compound & space group & system & theory & remark & result & measured \\
\hline
C18H12 & C2/c & at 1 GPa & r2SCAN+D3(BJ) & - & CBM effective mass 1.10 mₑ & - \\
PbSrSTe & R3m & - & PBEsol & - & Debye temperature (elastic) 212.2 K & - \\
cesium mercury gallium fluoride (CsHgGaF6) & P312 & - & PBEsol & - & ΔE_f -2.3 eV atom⁻¹ & - \\
Sr3MgZr4O12 & P-42m & - & r²SCAN & - & atomic volume 14 Å^3/atom & - \\
Mn-Ni-Al compound MnNi2Al & Cmmm & fixed MnPt2Al cell & PBEsol & - & avg. NN distance r_NN 2.675 Å; average nearest-neighbor distance at the 12-coordinate Ni site 2.726 Å & - \\
MoCr4In & F-43m & - & optPBE-vdW & - & density of states within about 0.2 eV of the Fermi energy 0.726 states/eV per atom & - \\
Hg6S2Se3Te & Pm & - & Stillinger-Weber (force field) & - & atomic volume 28 Å^3/atom & - \\
iron gold fluoride (FeAu3F7) & Cmmm & - & r²SCAN & doubtful: two programs disagree under PBEsol & extinction coefficient κ (λ = 193 nm) 0.685 & - \\
plutonium germanide (PuGe) & Pnma & - & MACE-MPA-0 (machine-learned potential) & doubtful: it relaxed to a cell whose proportions differ from the given one's by over 8% & ΔE_f -0.6 eV atom⁻¹ & - \\
ordered Cd2Sn0.5Si0.5O4 & P2/m & at 6 GPa & optB88-vdW & - & atomic volume 12 Å^3/atom & - \\
GeSSe & P2 & - & LDA & - & ΔE_f -0.3 eV atom⁻¹ & - \\
In2GaBSb4 & I-42m & - & PBEsol & - & isotropic shear modulus μ (Hill approximation) 27.79 GPa; VRH-averaged elastic modulus E 71.12 GPa; elastic modulus C11 78.36 GPa; elastic modulus C12 39.38 GPa; elastic modulus C13 41.11 GPa; elastic modulus C33 84.25 GPa & - \\
W3Mo4 & Fmm2 & - & MACE-MPA-0 (machine-learned potential) & - & ΔE_f 0.0 eV atom⁻¹ & - \\
Zr-Pt compound ZrPt7 & Fm-3m & +1.5% [111] uniaxial strain & MACE-MPA-0 (machine-learned potential) & - & E_strained − E_unstrained 2.624 meV per atom; uniaxial normal stress (compression negative) 3.447 GPa & - \\
Zr-Au compound ZrAu3 & Pmmn & +3% biaxial strain parallel to (010) & PBEsol & - & density of states within about 0.2 eV of the Fermi energy 0.524 states/eV per atom; E_strained − E_unstrained 20.51 meV per atom; mean in-plane stress (negative in compression) 6.013 GPa & - \\
BI3 & P63/m & at 6 GPa & HSE06+D3 & - & atomic volume 29 Å^3/atom & BI3 (P63/m) at ambient pressure: volume = 38.48 Å³/atom (diffraction) \\
iridium antimonide (IrSb) & P63mc & - & r2SCAN+SOC & - & atomic volume 25 Å^3/atom & - \\
americium bromide (AmBr2) & P21/c & - & EV93 & - & largest local magnetic moment (spin contribution) 6.913 μB & - \\
yttrium germanide (YGe3) & Cmcm & - & HSE06 & - & density of states within about 0.2 eV of the Fermi energy 0.296 states/eV per atom & - \\
Ta-W-Mo-Co compound TaWMo2Co12 & P-6m2 & - & PET-OMat-S (machine-learned potential) & - & lowest zone-center optical phonon frequency (negative if imaginary) 100.7 cm^-1 & - \\
C5H4Br2OS2 & C2/c & at 2 GPa & GLLB-SC & - & hole effective mass (harmonic mean over directions) 0.929 mₑ & - \\
Cu2HgSnS2Te2 & Fmm2 & - & MACE-MPA-0 (machine-learned potential) & - & lowest zone-center optical phonon frequency (negative if imaginary) 31.42 cm^-1 & - \\
titanium tin platinum selenide (TiSnPtSe6) & R3 & - & r2SCAN+D3(BJ) & - & ΔE_f -0.7 eV atom⁻¹ & - \\
Sc-Cu-Hg compound Sc3Cu2Hg & P4/mmm & - & HSE06 & without LO-TO splitting & ω_max(Γ) 230 cm^-1 & - \\
yttrium nitride (Y3N2) & R-3m & - & r²SCAN & - & atomic volume 19 Å^3/atom & - \\
Si & P42/mnm & - & optPBE-vdW & - & strong-absorption onset (α = 10 μm⁻¹) 2.003 eV; spectral reflectance at 589 nm 40.86 %; refractive index at a wavelength of 589 nm 4.454; extinction coefficient κ (λ = 589 nm) 0.616; refractive index at a wavelength of 193 nm 0.864; extinction coefficient κ (λ = 193 nm) 2.652 & Si (Fd-3m): refractive index = 3.45 (300 K) \\
manganese telluride (MnTe) & P63/mmc & - & PBEsol & not the ground state & magnetization M 1.9 Bohr magnetons per atom & - \\
InGe2Te3 & Immm & - & LDA & - & density of states within about 0.2 eV of the Fermi energy 0.344 states/eV per atom & - \\
Co-Cu-Al compound CoCu3Al4 & P4/mmm & - & revTPSS & doubtful: it includes the strain energy of another functional's geometry & ΔE_f -0.3 eV atom⁻¹ & - \\
Co-Au-Sn compound CoAuSn & I4/mmm & at 3 GPa & r²SCAN & - & unit cell dimension a 4.023 Å; c-axis length 12.38 Å; ρ_calc 12.42 g/cm^3; avg. NN distance r_NN 2.644 Å; shortest Au–X distance (X in the first shell) 2.637 Å; longest Au bond length in the first coordination shell 2.845 Å & - \\
gallium nitride (GaN) & P42/mnm & - & r²SCAN & - & unit cell dimension a 5.477 Å; c-axis length 3.189 Å; ρ_calc 5.813 g/cm^3; avg. NN distance r_NN 1.920 Å & GaN (wurtzite, P63mc): density = 6.15 g/cm³ (300 K) \\
Ni-Ag-Sn compound Ni2AgSn & Ama2 & at 6 GPa & HSE06 & - & atomic volume 14 Å^3/atom & - \\